As4 Cs1 Ir4 La1 Ru4 Si4 Sr2 (space group P4/mmm, No. 123)
functional: r2SCAN meta-GGA
ρ: 8.52 g/cc
formation energy with respect to competing phases: 27 meV/atom
cohesive energy: 5.43 eV per atom
density of states at the Fermi level: 0.40 per eV per atom

Ni2In3 (space group P-3m1), (01-11) surface, no spin
functional: r2SCAN meta-GGA
surface energy per unit area: 1.1 J/m^2

Cl1 F15 Pd7 Sr1 (space group R3, No. 146)
functional: r2SCAN0
ρ: 5.93 g/cc
formation energy with respect to competing phases: 37 meV/atom

3R-TaS<sub>2</sub>
functional: vdW-DF-cx
net magnetization: 0.0 μB/atom

B4 La5 N9 (space group Pbcm, No. 57)
functional: r2SCAN meta-GGA
bulk elastic modulus: 133 GPa

CoNi9 (space group Cmcm)
functional: r2SCAN meta-GGA
formation energy: 0.0 eV per atom

trirutile V<sub>2</sub>WO<sub>6</sub>
functional: r2SCAN+U
computed direct gap E<sub>g</sub>^dir: 0.98 eV

Bi8Ga14TiRuO36 (space group P2)
functional: r2SCANh
net magnetization: 0.0 μB/atom

Al2 Ca3 Li2 Mg2 N6 (1 0 0) surface (space group P2<sub>1</sub>/c, No. 14)
functional: r2SCAN+rVV10
surface energy per unit area: 1.7 J/m^2

Pr5Ga3 (space group Cm)
functional: r2SCAN meta-GGA
remark: 4f moments left out
net magnetization: 0.0 μB/atom

Ge6 La4 Mg7 (space group C2/m, No. 12)
functional: r2SCAN meta-GGA
shear modulus of elasticity: 45 GPa
E: 109 GPa

CsAuC8 (space group Pmmm)
functional: r2SCAN+rVV10
ρ: 4.91 g/cc
formation energy with respect to competing phases: 79 meV/atom
cohesive energy: 6.63 eV per atom
density of states at the Fermi level: 0.04 per eV per atom

Cu8 Pt1 (space group P-3m1, No. 164)
functional: r2SCAN meta-GGA
bulk elastic modulus: 176 GPa

beta-PbO (1 0 0) surface
functional: r2SCAN meta-GGA
remark: on (100), nearest to O and Pb
H<sub>2</sub> dissociation barrier starting from the gas-phase molecule at the r2SCAN level: 1.3 eV
r2SCAN saddle-point energy for H<sub>2</sub> dissociation: 1.30 eV

Ba4Sr5Mn8TiO27 (space group R-3m)
functional: r2SCAN meta-GGA
shear modulus of elasticity: 31 GPa
E: 86 GPa

Cu3 Li1 Pt2 (1 1 3) surface (space group Pmmm, No. 47)
functional: r2SCAN meta-GGA
r2SCAN molecular adsorption energy of H<sub>2</sub>O: -0.63 eV

Hf2 In1 S6 Zr1 (space group R-3, No. 148)
functional: r2SCAN+rVV10
computed energy gap: 0.0 eV

N2 O2 Si5 (0 0 1) surface (space group P2<sub>1</sub>, No. 4)
functional: r2SCAN meta-GGA
remark: may be polar
surface energy per unit area: 1.1 J/m^2

FrGaSiO4 (space group Pna21)
functional: r2SCANh
net magnetization: 0.0 μB/atom

Al2 Mn1 O5 (space group Cmcm, No. 63)
functional: r2SCAN meta-GGA
bulk elastic modulus: 210 GPa

Ca3MoRe4O20 (space group Cc)
functional: r2SCAN meta-GGA
mean atomic volume: 15 Å3/atom

Ge1 Sc2 (space group Pnma, No. 62)
functional: r2SCAN meta-GGA
mean atomic volume: 20 Å3/atom

BiIn3O6 (space group Ia-3), carriers: electrons
functional: HSE06 with spin-orbit coupling where it matters, at 300 K
electron density-of-states effective mass (HSE06): 1.07 mₑ

Cd1 P2 Si1 (space group I-42d, No. 122)
functional: an optimally tuned hybrid with spin-orbit coupling
computed energy gap: 2.1 eV
measured: band gap 2.2 eV